[HSE06 hybrid DFT] MnO2 (P63mc): sizes of the largest moments within atomic spheres (Mn) = 2.70 μB [measured: MnO2 (P42/mnm): ordered moment 2.34 μB (for Mn)]
[HSE06 hybrid DFT] trigonal CsF6KRh (P312): sizes of the largest moments within atomic spheres (Rh) = 0.64 μB
[HSE06 hybrid DFT] monoclinic Bi3Mn2O7 (P21): sizes of the largest moments within atomic spheres (Mn) = 4.09 μB
[HSE06 hybrid DFT] monoclinic BiCa3Li2O6 (C2/m): sizes of the largest moments within atomic spheres (O) = 0.15 μB, sizes of the largest moments within atomic spheres (Bi) = 0.13 μB
[HSE06 hybrid DFT] monoclinic Cl2OTc (C2/m): sizes of the largest moments within atomic spheres (Tc) = 1.23 μB
[HSE06 hybrid DFT] triclinic Fe13O15 (P-1): sizes of the largest moments within atomic spheres (Fe) = 4.00 μB, sizes of the largest moments within atomic spheres (O) = 0.15 μB
[HSE06 hybrid DFT] Ag6NiF8 (R-3): sizes of the largest moments within atomic spheres (Ni) = 1.75 μB
[HSE06 hybrid DFT] triclinic CuF8Na2Rh (P-1): sizes of the largest moments within atomic spheres (Cu) = 0.80 μB, sizes of the largest moments within atomic spheres (Rh) = 0.61 μB
[HSE06 hybrid DFT] Sr10Cu5W2Mo3O30 (P-1): sizes of the largest moments within atomic spheres (Cu) = 0.77 μB
[HSE06 hybrid DFT] monoclinic Br5CuMn2 (Cm): sizes of the largest moments within atomic spheres (Mn) = 4.42 μB
[HSE06 hybrid DFT] CsYbSe2 (P63/mmc): sizes of the largest moments within atomic spheres (Yb) = 0.96 μB
[HSE06 hybrid DFT] trigonal BiBr6KV (P-31c): sizes of the largest moments within atomic spheres (V) = 2.60 μB
[HSE06 hybrid DFT] tetragonal F6Mg2Mn (P42/mnm): sizes of the largest moments within atomic spheres (Mn) = 4.26 μB
[HSE06 hybrid DFT] CrSnO4 (I-4m2): sizes of the largest moments within atomic spheres (Cr) = 1.86 μB, sizes of the largest moments within atomic spheres (O) = 0.13 μB
[HSE06 hybrid DFT] monoclinic copper niobate (C2): sizes of the largest moments within atomic spheres (Cu) = 0.78 μB
[HSE06 hybrid DFT] rhombohedral Br6ClCs2U (R-3): sizes of the largest moments within atomic spheres (U) = 1.19 μB
[HSE06 hybrid DFT] orthorhombic CaMnO4Si (Pnma): sizes of the largest moments within atomic spheres (Mn) = 4.27 μB
[HSE06 hybrid DFT] orthorhombic F6TiU (Immm): sizes of the largest moments within atomic spheres (U) = 2.47 μB, sizes of the largest moments within atomic spheres (Ti) = 0.74 μB
[HSE06 hybrid DFT] K3NpO2F5 (I41/amd): sizes of the largest moments within atomic spheres (Np) = 0.81 μB
[HSE06 hybrid DFT] hexagonal cesium nickel trichloride (P63/mmc): sizes of the largest moments within atomic spheres (Ni) = 1.68 μB [measured: ordered moment 1.05 μB (for Ni, extrapolated to 0 K)]
[HSE06 hybrid DFT] trigonal O2PTi3 (P-3m1): sizes of the largest moments within atomic spheres (Ti) = 1.05 μB
[HSE06 hybrid DFT] monoclinic Ba3O6Ta (C2/m): sizes of the largest moments within atomic spheres (O) = 0.29 μB
[HSE06 hybrid DFT] monoclinic Mn4O8Sr (C2/m): sizes of the largest moments within atomic spheres (Mn) = 3.34 μB
[HSE06 hybrid DFT] trigonal CoF6MgPb (P-31c): sizes of the largest moments within atomic spheres (Co) = 2.66 μB